{"formula": "Li2Si2S5", "sg": "No. 82", "xc": "r2SCAN", "calculated density [g/cm3]": 1.34, "formation energy ΔE_cp relative to the most competing phases [meV per atom]": 64, "E_coh per atom [eV atom⁻¹]": 4.02}
{"formula": "CsKPtP2", "sg": "Pmma", "xc": "r2SCAN", "ΔH_f [eV atom⁻¹]": -0.65}
{"formula": "Sillén-type BaBiO2Br", "xc": "r2SCANh", "magnetization M [μ_B/atom]": 0.00}
{"formula": "CaCuP", "sg": "No. 194", "experiment": "CaCuP (hexagonal, planar Cu-P sheets, P63/mmc): optical gap = 2.5 eV (film, optical transmission and reflection)", "xc": "HSE06", "theoretical band-gap energy [eV]": 0.42}
{"formula": "Cs3Ni2I7", "sg": "No. 139", "xc": "r2SCAN+rVV10", "ΔH_f [eV atom⁻¹]": -1.02}
{"formula": "GaAlTe2", "sg": "P63mc", "xc": "r2SCAN+D4", "calculated density [g/cm3]": 4.71, "formation energy ΔE_cp relative to the most competing phases [meV per atom]": -2}
{"formula": "MnU2O2Te2", "sg": "No. 115", "xc": "r2SCAN+rVV10", "calculated density [g/cm3]": 8.78, "formation energy ΔE_cp relative to the most competing phases [meV per atom]": 18, "E_coh per atom [eV atom⁻¹]": 5.80}
{"formula": "Hg2Ge2B4O11", "sg": "C2", "xc": "PBE", "ΔH_f [eV atom⁻¹]": -1.77}